At the LDA level, KAgBr₂ (space group P-3m1, No. 164) shows a lowest optical phonon at the zone centre (negative if imaginary) of 78.14 cm⁻¹.

At the LDA level, NaAg₂AsS₄ (space group I-42m, No. 121) shows a volume of 22.1 Å³ per atom.

At the r2SCAN level, HfW₂TiO₈ (space group P2/m, No. 10) (-2.4% biaxial strain in the (001) plane) shows a volume of 11.2 Å³ per atom.

According to WC, akimotoite (MgSiO3) (space group R-3) (+3% biaxial strain in the (0001) plane, other dimensions held) has a calculated band gap of 5.26 eV. Experiment gives unstrained MgSiO3 (enstatite, Pbca) a band gap of 8.8 eV (300 K, normal-incidence specular reflectance).

According to PBEsol, ZrHf3O8 (space group Cm) has a volume of 13.9 Å³ per atom.

At the PBE0 level, Sc3InN4 (space group C2/m) (+1.5% uniaxial strain along [001]) shows a calculated smallest direct gap of 2.693 eV.

According to PET-MAD-S 1.6 (machine-learned potential), Nb (space group Fm-3m, No. 225) has a volume of 18.9 Å³ per atom. Experiment gives Nb (Im-3m) a volume of 17.98 Å³/atom (diffraction).

According to PBEsol, Lu₂GaAlO₆ (space group R3, No. 146) has a density of 8.010 g/cm³, a mean distance to the nearest neighbour of 1.993 Å and a lattice constant c of 13.98 Å.

At the PBE level, ZrWNi (space group Imma, No. 74) (spins ferromagnetic) shows a volume of 16.5 Å³ per atom.

At the PBEsol level, CoNiB (space group Ima2) (+1.6% biaxial strain in the (001) plane, other dimensions held) shows a mean distance to the nearest neighbour of 2.116 Å, a shortest distance from Co to its first shell of neighbours of 2.111 Å and a longest distance from Co to its first shell of neighbours of 2.716 Å.

At the PBE level, Li₇Ge₂ (space group Cmmm, No. 65) shows an elastic Debye temperature of 445.3 K.

According to HSE06, a sheet of WSe₂ (+6% uniaxial strain in its plane, at right angles to a shortest lattice vector, other dimensions held) has a work function of 5.08 eV.

At the PBE+D3(BJ) level, SbPF10 (space group P-1) shows a formation energy of -2.31 eV per atom.

According to PBEsol, TiVO₄ (space group I-4m2, No. 119) has a magnetic moment of 0.16 μB per atom.

At the PET-OMat-S+D3(BJ) (machine-learned potential) level, Ga₂AsSb (space group P3m1, No. 156) shows a formation energy of -0.15 eV per atom.

According to PBEsol, TiHfCN (space group P4/mmm, No. 123) (+2% biaxial strain in the (001) plane) has a strain normal to the (001) plane of -0.786 %.

At the PBEsol level, Hf2ZrTiN4 (space group P2/m) (-1.5% biaxial strain in the (001) plane) shows a lattice constant a of 5.363 Å, a lattice constant b of 3.106 Å, a lattice constant c of 5.503 Å, a density of 10.58 g/cm³, a mean distance to the nearest neighbour of 2.200 Å and a shortest distance from Ti to its first shell of neighbours of 2.190 Å.

At the PBEsol level, Zr5Al2C3 (space group R-3m) (on the lattice of Ti5Al2C3) (remark: doubtful) shows a density of states within about 0.2 eV of the Fermi level of 0.576 states/eV per atom.

According to rigid-ion Morse (force field), MgZnO2 (space group P-6m2) (+0.8% uniaxial strain along [0001]) has a lowest optical phonon at the zone centre (negative if imaginary) of 220.6 cm⁻¹.

At the PET-OMat-S (machine-learned potential) level, Zr₅CuSn₃ (space group P6₃/mcm, No. 193) (+1.5% uniaxial strain along [0001]) shows an energy relative to the unstrained cell of 2.118 meV/atom and a uniaxial stress, positive in tension of 2.123 GPa.

According to r2SCAN, Mg₁₄AgSb (space group P-6m2, No. 187) (-2% uniaxial strain along [0001]) has a mean transverse strain of 0.405 %.

At the SevenNet-0 (machine-learned potential) level, WCrGe₂Si₂ (space group Amm2, No. 38) (+3% biaxial strain in the (001) plane) shows a volume of 14.4 Å³ per atom.

According to PBEsol, La3Sn (space group Pm-3m) has a volume of 30.2 Å³ per atom. Experiment gives it a volume of 33.65 Å³/atom (diffraction).

According to PBEsol, TaW₄Ge₃Si₇ (space group Cm, No. 8) has a density of 10.52 g/cm³, a mean distance to the nearest neighbour of 2.616 Å, a lattice constant a of 20.02 Å, a lattice constant b of 4.587 Å, a lattice constant c of 4.605 Å and a β of the conventional cell of 96.41 °.

At the r2SCAN+rVV10 level, HfNb₂CN₂ (space group P3m1, No. 156) shows a density of states within about 0.2 eV of the Fermi level of 0.393 states/eV per atom.

According to r2SCAN, B2 CoAl (space group Pm-3m) has a volume of 11.2 Å³ per atom.

At the PBE level, Rh2NiCu (space group Cm) (+1.5% uniaxial strain along [100]) shows a calculated band gap of 0.00 eV.

According to SevenNet-l3i5 (machine-learned potential), Ca₂FeNbO₆ (space group P4/mmm, No. 123) has an elastic constant C11 of 335.6 GPa, an elastic constant C12 of 91.13 GPa, an elastic constant C13 of 88.06 GPa, an elastic constant C33 of 261.4 GPa and an elastic constant C44 of -618.9 GPa.

According to LDA, Pb₆C₅Ge (space group P3m1, No. 156) has a density of states within about 0.4 eV of the Fermi level of 0.176 states/eV per atom.

At the MACE-MPA-0 (machine-learned potential) level, AsSe (space group Fm-3m, No. 225) shows a shear modulus (Hill average) of 21.99 GPa, a Young's modulus (Hill average) of 59.67 GPa, an elastic constant C11 of 166.2 GPa, an elastic constant C12 of 20.98 GPa, an elastic constant C44 of 6.90 GPa and a Poisson's ratio (Hill average) of 0.357. Experiment gives AsSe (amorphous) a Young's modulus of 12.96 GPa.

According to MACE-MPA-0 (machine-learned potential), Sn₂GeSiSe₈ (space group Cmm2, No. 35) (remark: without LO-TO splitting) has a highest zone-center phonon of 257 cm⁻¹.

At the PBEsol level, Pt6CuSi (space group P4/mmm) (at 1.5 GPa) shows a density of states within about 0.2 eV of the Fermi level of 0.889 states/eV per atom.